r2SCAN gives the (100) surface plane of SnGe₂ in C2/m (12.6 Å slab, dangling bonds saturated with H) a computed energy gap of 0.40 eV.
HSE06 gives the (001) surface plane of Ba₂P in Fd-3m (13.1 Å thick film) a computed energy gap of 0.00 eV.
HSE06 gives the (001) surface plane of PdSr₂ in Pnma (19.3 Å thick film) a computed energy gap of 0.00 eV.
LDA gives Zn₄MgSe₄Te in Imm2 a computed energy gap of 1.08 eV.
GW (G0W0 from HSE06) gives Al₂AgCuS₃Te in P1 a computed energy gap of 2.62 eV.
r2SCAN gives the (10-10) surface plane of ε-TaN in P-62m (16.5 Å thick film) a computed energy gap of 0.00 eV. Experimentally, bulk TaN (ε, hexagonal, P-62m) has a band gap of 0 eV (a metal, no gap).
HSE06 gives Bi₄Mg₂CaSrCs₄ in I-42m a computed energy gap of 1.11 eV.
mTASK gives SnSSe in C2/m a computed energy gap of 1.78 eV. Experimentally, SnSSe (alloy, P-3m1) has a band gap of 1.59 eV (nanostructure, diffuse reflectance).
HISS predicts that Ti₃C in Immm has a computed energy gap of 0.00 eV.
HISS gives a (100)-oriented film of NiPt₂Co (~9 Å thick ({110} of the parent tetragonal lattice), outermost Pt replaced by Sn) a computed energy gap of 0.00 eV.
r2SCAN gives the (110) surface plane of Ga₂ScLa in Fm-3m (5.0 Å thick film) a computed energy gap of 0.00 eV.
GAM gives MgSbTe₂Br in C2/m a computed energy gap of 0.83 eV.
MS-PBEl predicts that the (0001) surface plane of Pd₂Pt₇ in P-31m (20.3 Å thick film) has a computed energy gap of 0.00 eV.
M08-SO gives AuYSrSe₂S in Pm a computed energy gap of 3.45 eV.
LDA predicts that GaAlMn₆ in P4/mmm has a computed energy gap of 0.00 eV.
HSE12s gives gamma′-GaSe a computed energy gap of 1.81 eV. When GaSe (phase not stated) is measured, the band gap is 2.02 eV (298 K).